First-principles data

Compound, Space group, Case, Method, Remark, Result, experiment
monoclinic disilver carbonate, -, "biaxial ε∥ = +0.75%, (010) plane", DFT (PBEsol), -, calculated minimum direct energy gap 1.181 eV, -
rutile GeO2, P42/mnm, +0.8% uniaxial strain along [001], DFT (r2SCAN), -, calculated minimum direct energy gap 2.312 eV, "unstrained GeO2 (rutile, P42/mnm): band gap = 4.68 eV (10 K, optical absorption)"
paratellurite (tellurium(IV) oxide), -, "+2.4% [100] uniaxial strain, lateral dimensions fixed", DFT (r2SCAN), -, calculated minimum direct energy gap 3.459 eV, "unstrained TeO2 (alpha-TeO2 (paratellurite), P41212): smallest direct gap = 3.79 eV (powder, diffuse reflectance spectroscopy)"
GaAlBAs3, #156, "biaxial ε∥ = -1.5%, (0001) plane", SCAN, -, calculated minimum direct energy gap 0.652 eV, -
CdSe, Fm-3m, "+2% biaxial strain in the (001) plane, other dimensions held", HSE12, doubtful, calculated minimum direct energy gap 1.816 eV, "unstrained CdSe (hexagonal, P63mc): band gap = 1.7 eV"
lanthanum orthotantalate, #36, "biaxial ε∥ = +3%, (100) plane", r2SCAN+SOC, -, calculated minimum direct energy gap 4.246 eV, -
Be2Zn2TeSe3, #6, "biaxial ε∥ = -2%, (100) plane", HSE12, -, calculated minimum direct energy gap 2.623 eV; strain-induced change in total energy 8.113 meV/atom; mean in-plane normal stress in the tension-positive convention -3.154 GPa, -
calcium zirconium tin oxide (CaZrSn2O7), #5, -, DSH, -, calculated minimum direct energy gap 6.240 eV, -
AgGaSe2O8, #12, -, hybrid DFT (HSE06), -, calculated minimum direct energy gap 3.399 eV, -
magnesium zinc oxide (MgZnO2), #164, -, hybrid DFT (HSE06), -, calculated minimum direct energy gap 3.723 eV, "MgZnO2 (alloy, P63mc): band gap = 4.5 eV (film)"
tetragonal zircon BiVO4, I41/amd, -, HISS, -, calculated minimum direct energy gap 4.235 eV, -
Cs2LiInF6, P-3m1, -, DFT (LDA), -, calculated minimum direct energy gap 5.798 eV, -
RbAgC2, P4/mmm, -, PBE0, -, calculated minimum direct energy gap 4.548 eV, -
sodium rhodium selenide (NaRhSe2), #160, -, hybrid DFT (HSE06), -, calculated minimum direct energy gap 1.777 eV; hole effective mass (harmonic mean over directions) 0.735 mₑ, -
TeBiI, #156, -, LDA (VWN), -, calculated minimum direct energy gap 1.175 eV, TeBiI (P-3m1): band gap = 0.38 eV
magnesium zinc nitride (Mg2ZnN2), #139, "biaxial ε∥ = -3.6%, (100) plane", r2SCAN0, -, calculated minimum direct energy gap 2.046 eV, -
SrSbAsO6, #149, with the lattice vectors of BaSbAsO6, DFT (r2SCAN), -, calculated minimum direct energy gap 3.727 eV, -
Cs2Ga2BrCl5, #1, "biaxial ε∥ = -1%, (001) plane", hybrid DFT (HSE06), -, calculated minimum direct energy gap 4.802 eV, -
aluminium monoxycarbide, #115, -, PBE0-1/3, -, calculated minimum direct energy gap 3.666 eV, -
KAu2PSe4, I222, -, BEEF-vdW, -, calculated minimum direct energy gap 1.323 eV, -
copper tin bromide (Cu2SnBr6), #148, external pressure of 4 GPa, DD-RSH-CAM, -, calculated minimum direct energy gap 2.757 eV, -
CsRbH2Te2, Pm, on the lattice of CsRbH2Se2, EV93, -, calculated minimum direct energy gap 2.740 eV, -
hafnium tin oxide (HfSn2O6), #148, external pressure of 2 GPa, r2SCAN+D3(BJ), -, calculated minimum direct energy gap 3.072 eV, -
magnesium carbodiimide, #166, -, TASK, -, calculated minimum direct energy gap 6.361 eV, -